First-principles data

mTASK gives CoOF (space group P41212) (spins parallel) a net spin moment of 1.33 μB per atom.
LAK predicts that BaPdC2O6 (space group R-3m, No. 166) has an average DOS within approximately ±0.2 eV of the Fermi level of 0.243 states/eV per atom.
HSE predicts that L10 NiFe has a net spin moment of 1.86 μB per atom. Experimentally, Fe0.5Ni0.5 (alloy, Fm-3m) has a saturation moment per atom of 1.65 μB (magnetisation).
PBEsol+DMFT gives Fe5Si (space group P4/mmm) a calculated electronic band gap of 0.00 eV.
GGA-PBEsol predicts that InBi (indium bismuthide) (space group P4/mmm, No. 123) (at p = 1 GPa) (remark: doubtful) has a ⟨vF⟩ of 8.778 10⁵ m/s.
mBEEF gives Hf4MgGaN2 (space group P-6m2, No. 187) an average DOS within approximately ±0.2 eV of the Fermi level of 0.394 states/eV per atom.
GGA-PBEsol predicts that BaTiS3 (space group P4mm) has a mass density of 4.326 g/cm^3, a mean nearest-neighbour (NN) spacing of 2.533 Å, a unit-cell edge length a of 4.751 Å, a c-axis length of 4.785 Å and a mean first-shell distance ⟨R⟩ for the S site of 2.361 Å.
HSE predicts that RuNi2Al3 (space group P-3m1) (-0.75% biaxial strain in the (11-20) plane) has a volume of 12.1 Å3/atom.
GGA-PBEsol gives Sr4V3O10 (space group I4/mmm) (remark: not the ground state; doubtful) a volume of 11.8 Å3/atom.
DFT-LDA predicts that HfTe2 (hafnium ditelluride) (space group P6_3mc, No. 186) has an average DOS within approximately ±0.2 eV of the Fermi level of 0.278 states/eV per atom.
M08-HX predicts that CdZn5STe3Se2 (space group Pm, No. 6) (keeping the MgZn5STe3Se2 lattice) has a calculated electronic band gap of 4.07 eV.
HSE predicts that GdYIn2Al4 (space group P4/mmm, No. 123) has a C13 of 34.83 GPa, a C33 of 144.2 GPa, a C44 of 52.36 GPa, a largest atomic spin magnetic moment of 7.154 μB, a VRH Poisson's ratio of 0.199 and a vL (polycrystal) of 4.960 km s⁻¹.
HISS gives C12H14Cl2N2O8 (space group P-1, No. 2) (at p = 4.5 GPa) a calculated electronic band gap of 5.12 eV.
BEEF-vdW predicts that ScAu6Bi (space group P4/mmm, No. 123) (keeping the ScPd6Bi lattice) has a calculated electronic band gap of 0.00 eV.
GGA-PBEsol predicts that Zr4Co2NiZn (space group R-3m, No. 166) has a volume of 16.1 Å3/atom.
RPA@r²SCAN gives ZrW3 (space group Immm, No. 71) a ΔHf of 0.11 eV atom⁻¹.